Computed values

formula & symmetry & case & measured & functional & remark & result \\
\hline
Ca4SnSiO8 & Cmmm & - & - & mBEEF & - & volume per atom 12.2 Å³ per atom \\
Sr2AgCd & P21/m & - & - & PET-OMat-S (machine-learned potential) & without LO-TO splitting & ω$_{max}$(Γ) 112 1/cm \\
Fr$_{2}$AgBr$_{6}$ & Fm$\bar{3}$m, cubic & - & - & HSE06 hybrid DFT & - & theoretical E$_{gap}$ 0.00 eV \\
CoAl3 & P63/mmc & +2.25% uniaxial strain along [0001], other dimensions held & - & r2SCAN meta-GGA & - & average nearest-neighbour interatomic distance 2.447 angstrom; minimum distance from Al to its nearest neighbors 2.376 angstrom; first-shell Al bond distance (max.) 2.717 angstrom \\
silver hydrogen difluoride & P6$_{3}$/mmc, hexagonal & +0.8% biaxial strain in the (0001) plane & - & HSE06 hybrid DFT & - & theoretical E$_{gap}$ 3.73 eV \\
Hf2Ti4AgSb & Pm & - & - & PET-OMat-S (machine-learned potential) & - & shear modulus (VRH average) 51.66 GPa; modulus of elasticity (Hill average) 134.2 GPa; ν$_{VRH}$ 0.298; polycrystalline P-wave velocity 4.568 km s⁻¹; transverse elastic wave velocity in the polycrystal 2.449 km s⁻¹; Θ$_{D}$ (elastic) 306.5 K \\
CaHf$_{2}$Pt$_{3}$ & P4/mmm, tetragonal & - & - & HSE06 hybrid DFT & - & theoretical E$_{gap}$ 0.00 eV \\
Mn$_{2}$CrSi & I4/mmm, tetragonal & - & - & r2SCAN meta-GGA & doubtful: it relaxed to a cell whose proportions differ from the given one's by over 8% & lowest zone-center optical phonon frequency (negative if imaginary) 185.2 1/cm \\
Ta3Sn & Pm-3n & at 6 GPa & Ta3Sn (Pm-3n) at ambient pressure: volume 18.36 Å³/atom (diffraction) & DFT (PBEsol) & - & volume per atom 17.7 Å³ per atom \\
Pt5PbGe & P4/mmm & - & - & PET-OMAD-S (machine-learned potential) & - & formation energy per atom -0.22 eV atom⁻¹ \\
HfNi$_{2}$Si$_{2}$ & I4/mmm, tetragonal & - & - & DFT-LDA & - & average DOS within approximately ±0.2 eV of the Fermi level 0.520 states/eV per atom \\
silver metagermanate & Imm2, orthorhombic & - & Ag2GeO3 (phase not stated): band gap 1.8 eV & HSE06 hybrid DFT & doubtful: it relaxed to a cell whose proportions differ from the given one's by over 8% & theoretical E$_{gap}$ 1.28 eV \\
BaCaScTiO$_{6}$ & F$\bar{4}$3m, cubic & - & - & HSE06 hybrid DFT & - & formation energy per atom -2.96 eV atom⁻¹ \\
Cd3MgS3Se & P4/mmm & - & - & r2SCAN meta-GGA & - & formation energy per atom -0.90 eV atom⁻¹ \\
Ca$_{4}$N$_{2}$Se & Cmcm, orthorhombic & - & - & SevenNet-0 (machine-learned potential) & without LO-TO splitting & ω$_{max}$(Γ) 446 1/cm \\
SnZrSSe$_{3}$ & P2$_{1}$/m, monoclinic & - & - & MVS & - & CBM effective mass 0.89 m0 \\
SnSi$_{8}$C & R3m, rhombohedral & at 9 GPa & - & r2SCAN meta-GGA & - & dilatation ΔV/V -8.117 % \\
Li14MnCuO9 & P3 & +3% biaxial strain in the (0001) plane, other dimensions held & - & r2SCAN meta-GGA & doubtful: the cells may be in different spin or electronic states, so their differences needn't come from the stated change & minimum distance from Li to its nearest neighbors 1.923 angstrom \\
Ir$_{3}$Ni$_{2}$ & R$\bar{3}$m, rhombohedral & - & - & DFT (PBEsol) & - & volume per atom 12.8 Å³ per atom \\
Sr$_{4}$Au$_{3}$Sn & Pmm2, orthorhombic & - & - & DFT-LDA & doubtful: it includes the strain energy of another functional's geometry & formation energy per atom -0.71 eV atom⁻¹ \\
In$_{3}$As$_{2}$Sb & Immm, orthorhombic & +2% biaxial strain in the (001) plane & - & r2SCAN meta-GGA & - & average DOS within approximately ±0.2 eV of the Fermi level 0.552 states/eV per atom; ΔE vs. the undeformed cell 5.781 meV atom⁻¹; avg. in-plane stress (+ = tension) 1.780 GPa \\
AlBiO3 & C2/m & - & AlBiO3 (perovskite, R3c): density 8.201 g/cm³ (from unit-cell volume) & HSE06 hybrid DFT & - & D$_{calc}$ 7.736 g/cm³; average nearest-neighbour interatomic distance 1.927 angstrom; length of lattice vector a 9.676 angstrom; unit-cell parameter b 3.890 angstrom; cell parameter along the c axis 6.554 angstrom; lattice parameter β (conventional cell) 98.73 ° \\
Hf2PtSe6 & R-3 & - & - & rev-vdW-DF2 & - & theoretical lowest direct bandgap 0.938 eV \\
Ti$_{7}$AlN$_{2}$ & Fm$\bar{3}$m, cubic & - & - & HSE06 hybrid DFT & - & ν$_{VRH}$ 0.381; polycrystalline P-wave velocity 7.240 km s⁻¹; transverse elastic wave velocity in the polycrystal 3.175 km s⁻¹; Θ$_{D}$ (elastic) 443.0 K \\